Computed values

Formula & Space group & System & experimental value & Theory & Remark & Highest Γ-point phonon frequency [cm⁻¹] \\
\hline
ordered In0.5Ga0.5N & P-4m2 & - & - & PBEsol & without LO-TO splitting & 611 \\
B2 RuSc & - & ε_biax = +1% in the (001) plane & - & PET-MAD-S 1.6 (machine-learned potential) & without LO-TO splitting & 201 \\
CsCl-type cesium bromide & - & - & highest zone-centre phonon 76.39 cm⁻¹ (measured phonon dispersion) & PBEsol & without LO-TO splitting & 69 \\
wurtzite AlN & P63mc & +2% uniaxial strain along [11-20] & AlN (F-43m): highest zone-centre phonon 646 cm⁻¹ (film, infrared spectroscopic ellipsometry) & PBEsol & without LO-TO splitting & 710 \\
Ag2LiGe & Fm-3m & - & - & PET-OMAD-S (machine-learned potential) & without LO-TO splitting & 328 \\
HfRuN & P3m1 & - & - & MACE-MPA-0 (machine-learned potential) & without LO-TO splitting & 283 \\
ordered AlSb0.25As0.75 & I-42m & - & - & PBE & without LO-TO splitting & 365 \\
α-titanium & - & ε_biax = +0.8% in the (0001) plane & - & r²SCAN & without LO-TO splitting & 175 \\
ordered Hf0.5Zr0.5N & P-6m2 & - & - & r²SCAN & without LO-TO splitting & 636 \\
hexagonal InGaO3 & P63/mmc & at 6 GPa & - & PBEsol & without LO-TO splitting & 681 \\
monoclinic HfO2 & P21/c & - & highest zone-centre phonon 773 cm⁻¹ (Raman scattering) & PBEsol & without LO-TO splitting & 768 \\
Ga2RuLi & Fm-3m & - & - & PBEsol & without LO-TO splitting & 406 \\
half-Heusler SnCoV & - & - & - & PBEsol & without LO-TO splitting & 268 \\
Ba2N & R-3m & +2% biaxial strain in the (0001) plane & - & optB88-vdW & without LO-TO splitting & 309 \\
PbLu3C & Pm-3m & - & - & PET-OMAD-S (machine-learned potential) & without LO-TO splitting & 396 \\
CsCl-type YCu & - & - & - & r²SCAN & without LO-TO splitting & 145 \\
BeZnSe2 & P3m1 & - & - & PBE & without LO-TO splitting & 492 \\
Heusler InNi2Zr & - & - & - & PBEsol & without LO-TO splitting & 202 \\
zinc-blende Si0.5Ge0.5 & F-43m & - & Si0.5Ge0.5 (diamond-type random alloy, Fd-3m): highest zone-centre phonon 490 cm⁻¹ (film, 300 K, Raman scattering) & PBEsol & without LO-TO splitting & 410 \\
rock-salt sodium fluoride & Fm-3m & pressure: 4.5 GPa & NaF (Fm-3m) at ambient pressure: highest zone-centre phonon 250.5 cm⁻¹ & PBEsol & without LO-TO splitting & 292 \\
MoNbCN & P3m1 & - & - & PBEsol & without LO-TO splitting & 703 \\
cubic Laves phase Ni2La & - & - & - & PBEsol & without LO-TO splitting & 232 \\
CsCl-type CdCa & - & - & - & PBEsol & without LO-TO splitting & 151 \\
ZrTaGe2 & R-3m & - & - & PBEsol & without LO-TO splitting & 254 \\
Heusler HfPd2Al & Fm-3m & - & - & PET-OMAD-S (machine-learned potential) & without LO-TO splitting & 239 \\
rock-salt tantalum carbide & Fm-3m & - & - & PBEsol & without LO-TO splitting & 565 \\
half-Heusler TiNiSn & F-43m & - & highest zone-centre phonon 255 cm⁻¹ (Raman spectroscopy) & PBEsol & without LO-TO splitting & 254 \\
IrWGe2 & Fm-3m & - & - & PET-MAD-S 1.6 (machine-learned potential) & without LO-TO splitting & 206 \\
anatase titanium dioxide & I4_1/amd & - & highest zone-centre phonon 639 cm⁻¹ (anatase, powder, Raman) & PET-OMAD-S (machine-learned potential) & without LO-TO splitting & 612 \\
rutile-type silica & - & - & highest zone-centre phonon 967 cm⁻¹ (rutile (stishovite), Raman scattering) & PET-OMAD-S (machine-learned potential) & without LO-TO splitting & 911 \\
ordered Ga0.5Al0.5Sb & R-3m & - & - & PET-OMAD-S (machine-learned potential) & without LO-TO splitting & 208 \\
CaCrSe4 & I41/amd & - & - & PBEsol & without LO-TO splitting & 409 \\